Computed values

crystal & symmetry & system & method & remark & result & experiment \\
\hline
orthorhombic VMoC & Cmmm & - & r2SCAN+SOC & - & calculated bandgap 0.00 eV & VMoC (hexagonal): band gap 0 eV (a metal, no gap) \\
orthorhombic Ti$_3$C$_2$N & Immm & - & HSE03 & - & calculated bandgap 0.00 eV & - \\
L12-ordered CuAu$_3$ & - & [111] axis strained by -4.5%, remaining dimensions unchanged & HSE & without LO-TO splitting & highest optical phonon frequency at Γ 181 cm-1 & - \\
tetragonal GaCu$_3$Ti$_2$ & P4/mmm & - & revTPSS & - & formation energy from the elements -0.11 eV/atom & - \\
trigonal Pt$_2$NbS$_2$Se$_4$ & P3m1 & - & r2SCAN+rVV10 & without LO-TO splitting & highest optical phonon frequency at Γ 345 cm-1 & - \\
orthorhombic strontium fluoride & Pnnm & - & PBEsol+D3(BJ) & - & atomic volume 18.8 A^3/atom & SrF2 (Fm-3m): volume 15.54 Å³/atom (diffraction) \\
hexagonal Pb$_2$Cr & P6$_2$22 & - & r2SCAN+SOC & not the ground state & magnetic moment per atom 1.47 μB per atom & - \\
BaSr3Zn2 & P4mm & - & SevenNet-0 (machine-learned potential) & - & incompressibility 16 GPa & - \\
monoclinic GaMn$_2$C & C2/m & - & GGA-PBEsol & doubtful: it relaxed to a cell whose proportions differ from the given one's by over 8% & lowest optical phonon frequency at Γ (imaginary shown as negative) 120.6 cm-1 & - \\
tetragonal TaW$_3$ & P4/mmm & - & GGA-PBEsol & without LO-TO splitting & highest optical phonon frequency at Γ 219 cm-1 & - \\
tetragonal Au$_8$Ni & I4/mmm & - & PET-OMat-S (machine-learned potential) & - & elastic tensor component C$_{44}$ 27.95 GPa; polycrystalline Poisson's ratio ν (Hill average) 0.453; longitudinal wave velocity of the polycrystalline aggregate 2.989 km s⁻¹; polycrystalline transverse sound velocity 0.875 km s⁻¹; Debye temperature Θ$_D$ from the average sound velocity 115.0 K & - \\
monoclinic AlNaSe$_2$ & C2/c & +1.6% isotropic strain within the (001) plane & GGA-PBEsol & - & atomic volume 24.6 A^3/atom & - \\
monoclinic Cd$_2$Li$_2$Rb$_2$Se$_3$S & C2 & - & optB88-vdW & doubtful: it includes the strain energy of another functional's geometry & mixing enthalpy with respect to I$\bar{4}$m2 RbLiCdS$_2$ and I$\bar{4}$m2 RbLiCdSe$_2$ 2.827 meV/atom & - \\
orthorhombic Co$_4$IrNi$_3$ & C222 & - & DFT-LDA & - & DOS near E$_F$ (about ±0.4 eV) 1.424 states/eV per atom; spin polarization P close to the Fermi level -38.32 %; largest local spin magnetic moment μ$_{spin}$ 1.697 μB & - \\
tetragonal YMgNO & P4/mmm & - & WC & - & formation energy from the elements -2.18 eV/atom & - \\
orthorhombic Hf$_2$ScKO$_6$ & Imm2 & - & r2SCAN-L & - & calculated bandgap 4.09 eV & - \\